When undoped SrO (NaCl type, Fm-3m) is measured, the band gap is 6.0 eV (approximate). When an Er atom occupying a Sr lattice site in rocksalt strontium monoxide (dopant: Er, 25%) is calculated with HSE06 hybrid DFT (remark: doubtful), the calculated largest gap near EF is 3.750 eV, the calculated E_LUMO − E_HOMO is 0.000 eV, the M_tot per cell is 2.74 μB and the largest local magnetic moment (spin contribution) is 2.740 μB.
We ran HSE12s on a neutral In-on-Ga antisite (site 1 of 4) in InGa4AlSb6 (space group Pm) (24-atom cell) and found that its calculated largest gap near EF is 0.775 eV and its calculated E_LUMO − E_HOMO is 0.775 eV.
We ran HSE06 hybrid DFT on a neutral Ni antisite on the Zr site (10-fold site) in Ni4Zr3Sb2As2 (space group Fmm2, No. 42) (33 atoms/cell) (remark: doubtful: the moment doesn't fit the electron count, so bands are partly filled on this k-mesh) and found that its calculated largest gap near EF is 0.284 eV, its calculated E_LUMO − E_HOMO is 0.000 eV, its M_tot per cell is 2.5 μB and its largest local magnetic moment (spin contribution) is 1.123 μB.
When Mg2Ga3AlO8 (space group C2/m) is calculated with r²SCAN+rVV10, the calculated largest gap near EF is 3.804 eV and the calculated E_LUMO − E_HOMO is 3.804 eV.
We ran HSE06 hybrid DFT on an O atom occupying a F lattice site (site 2 of 2) in MnAg2F6 (space group C2/m, No. 12) (dopant: O, 8.33%) (remark: doubtful) and found that its calculated largest gap near EF is 1.299 eV.
We ran M08-SO on Ga2S2Te (space group I4_1md, No. 109) and found that its calculated largest gap near EF is 5.092 eV and its calculated E_LUMO − E_HOMO is 5.092 eV.
We ran DFT (PBEsol) on a Re atom occupying a Ta lattice site in NbTaO5 (space group Cc, No. 9) (1-in-4 replacement) (remark: doubtful) and found that its calculated largest gap near EF is 1.465 eV.
We ran RS-DDH on ZnMg2BN3 (space group P6_3/mmc, No. 194) and found that its calculated largest gap near EF is 2.621 eV and its calculated E_LUMO − E_HOMO is 2.621 eV.
When a S atom occupying an O lattice site (site 3 of 4) in SnMgGe2O7 (space group C2, No. 5) (dopant: S, 4.76%) is calculated with r²SCAN+D3(BJ)-ATM, the calculated largest gap near EF is 2.520 eV and the calculated E_LUMO − E_HOMO is 2.520 eV.
When ZnHfN2 (space group P3m1) is calculated with DFT-LDA, the calculated largest gap near EF is 2.171 eV and the calculated E_LUMO − E_HOMO is 2.171 eV.
When a neutral Ca interstitial in SnIn2CaO6 (space group R3, No. 146) (30 atoms/cell) is calculated with HLE16, the calculated largest gap near EF is 1.452 eV and the calculated E_LUMO − E_HOMO is 0.552 eV.
We ran HSE06 hybrid DFT on Rb4Au2SbBi (space group Amm2, No. 38) and found that its calculated largest gap near EF is 1.605 eV and its calculated E_LUMO − E_HOMO is 1.605 eV.
When a neutral F vacancy in LiRbSiF6 (space group P312, No. 149) (27 atoms/cell) is calculated with DFT (PBEsol), the calculated largest gap near EF is 4.921 eV and the calculated E_LUMO − E_HOMO is 1.200 eV.
When a neutral Cr vacancy in Rb2CrF5 (space group P4/mmm) (32-atom cell) is calculated with HSE06 hybrid DFT (remark: doubtful), the calculated largest gap near EF is 1.218 eV.
Measurements on Al2SiO5 (P-1) find a band gap of 9.4 eV (kyanite, 300 K, normal-incidence specular reflectance). When kyanite (Al2SiO5) is calculated with r²SCAN+rVV10, the calculated largest gap near EF is 6.635 eV and the calculated E_LUMO − E_HOMO is 6.635 eV.
When a neutral As antisite on the Ga site in ordered Ga0.25Al0.75P0.25As0.75 (space group P3m1, No. 156) (32 atoms/cell) is calculated with MS-B86bl, the calculated largest gap near EF is 0.274 eV and the calculated E_LUMO − E_HOMO is 0.274 eV.
In experiments on undoped GaInS3 (P61), the band gap is 2.73 eV (imaging spectroscopic ellipsometry). We ran HSE06 hybrid DFT on a Ru atom occupying an In lattice site in GaInS3 (space group P6_1, No. 169) (1-in-6 replacement) (remark: doubtful: the run may have ended in a false, metastable or unconverged electronic or spin state) and found that its calculated largest gap near EF is 0.255 eV, its calculated E_LUMO − E_HOMO is 0.000 eV, its M_tot per cell is 0.500 μB and its largest local magnetic moment (spin contribution) is 0.376 μB.
When LiAgPb2Cl6 (space group R3) is calculated with SCAN0, the calculated largest gap near EF is 5.595 eV and the calculated E_LUMO − E_HOMO is 5.595 eV.
When a neutral Cl vacancy in Na2H4AlO4Cl (space group P4/nmm, No. 129) (48 atoms/cell) is calculated with DD-r²SCANH, the calculated largest gap near EF is 5.711 eV, the calculated E_LUMO − E_HOMO is 2.532 eV, the M_tot per cell is 1 μB and the largest local magnetic moment (spin contribution) is 0.033 μB.
Experiment gives undoped HfSe3 (ZrSe3 type, P21/m) an optical gap of 1.02 eV (diffuse reflectance spectroscopy). We ran HSE06+D3(BJ) on Ce substituting for Hf in HfSe3 (space group P21/m) (1 in 8) and found that its calculated largest gap near EF is 1.220 eV and its calculated E_LUMO − E_HOMO is 1.220 eV.
In experiments on undoped HfS2 (P-3m1), the band gap is 1.9 eV. When a Co atom occupying a Hf lattice site in 1T-hafnium(IV) sulfide (space group P-3m1, No. 164) (1-in-9 replacement) is calculated with HSE06 hybrid DFT, the calculated largest gap near EF is 1.696 eV and the calculated E_LUMO − E_HOMO is 0.000 eV.
Experimentally, VCu2RbS4 (Ama2) has a band gap of 1.45 eV (optical measurement). When VCu2RbS4 (space group Ama2, No. 40) is calculated with HSE06 hybrid DFT, the calculated largest gap near EF is 2.186 eV and the calculated E_LUMO − E_HOMO is 2.186 eV.
We ran B3PW91 on a neutral Sn vacancy in SnSc2MgN4 (space group Pmm2, No. 25) (32 atoms/cell) (remark: doubtful: the moment doesn't fit the electron count, so bands are partly filled on this k-mesh) and found that its calculated largest gap near EF is 1.487 eV, its calculated E_LUMO − E_HOMO is 0.000 eV, its M_tot per cell is 2.997 μB and its largest local magnetic moment (spin contribution) is 0.938 μB.
When a Pb atom occupying an Al lattice site in AlZn2NO2 (space group Cmc2_1, No. 36) (1-in-6 replacement) is calculated with SCAN+rVV10, the calculated largest gap near EF is 0.792 eV and the calculated E_LUMO − E_HOMO is 0.000 eV.
When undoped Cu2ZnSiSe4 (wurtz-stannite, Pmn21) is measured, the band gap is 2.2 eV (300 K, indirect). We ran HSE06 hybrid DFT on a Fe atom occupying a Cu lattice site in copper zinc silicon selenide (space group Pmn2_1, No. 31) (1-in-8 replacement) (remark: doubtful) and found that its calculated largest gap near EF is 0.922 eV.
When a neutral Bi-on-S antisite in KBiSTe (space group R3m) (28-atom cell) is calculated with r2SCAN meta-GGA, the calculated largest gap near EF is 1.057 eV and the calculated E_LUMO − E_HOMO is 0.000 eV.
We ran DD-r²SCANH on a Te atom occupying a Br lattice site in SnCs2Br2Cl4 (space group I4/mmm, No. 139) (1-in-8 replacement) (remark: doubtful) and found that its calculated largest gap near EF is 3.027 eV.
In experiments on AgAlO2 (R-3m), the optical gap is 3.6 eV (powder, diffuse reflectance). When delafossite AgAlO2 (space group R-3m) is calculated with DD-r²SCANH, the calculated largest gap near EF is 3.328 eV and the calculated E_LUMO − E_HOMO is 3.328 eV.
We ran DFT (PBEsol) on an Al atom occupying an In lattice site (next to 4 As) in Ga5In2P2As5 (space group P1, No. 1) (1-in-4 replacement) and found that its calculated largest gap near EF is 0.604 eV and its calculated E_LUMO − E_HOMO is 0.604 eV.
When silver tetrathioarsenate (space group Pmn2_1, No. 31) is calculated with MVS, the calculated largest gap near EF is 1.337 eV and the calculated E_LUMO − E_HOMO is 1.337 eV.
In experiments on undoped LiTaO3 (R3c), the band gap is 4.8 eV (powder, UV-vis diffuse reflectance). When a S atom occupying an O lattice site (site 2 of 3) in lithium metatantalate (space group P-1, No. 2) (1-in-18 replacement) is calculated with HSE06 hybrid DFT, the calculated largest gap near EF is 4.716 eV and the calculated E_LUMO − E_HOMO is 4.716 eV.
When 6H-Ta2Ba4O9 (space group P6_3/m, No. 176) is calculated with GW (G0W0 from r²SCAN), the calculated largest gap near EF is 5.548 eV and the calculated E_LUMO − E_HOMO is 5.548 eV.